Computed values

Crystal & Symmetry & Method & Mean atomic volume [A^3/atom] & expt. \\
\hline
Nd2PdAs2 & P63/mmc & DFT (r2SCAN) & 24 & - \\
Ce$_3$V$_2$N$_6$ & I4/mmm & DFT (r2SCAN) & 13 & - \\
thallium monofluoride & Cmcm & DFT (PBE) & 32 & TlF (Pma2): volume = 20.52 Å³/atom (diffraction) \\
Sr$_2$PdTl & Fm$\bar{3}$m & DFT (PBE) & 30 & - \\
LiNdO2 & Cmcm & DFT (r2SCAN) & 13 & - \\
CsMnFeS$_3$ & C222$_1$ & DFT (r2SCAN) & 27 & - \\
Sr$_2$FeSiO$_6$ & Fm$\bar{3}$m & r2SCAN+U & 11 & - \\
LiMgPdSb & F-43m & DFT (r2SCAN) & 17 & - \\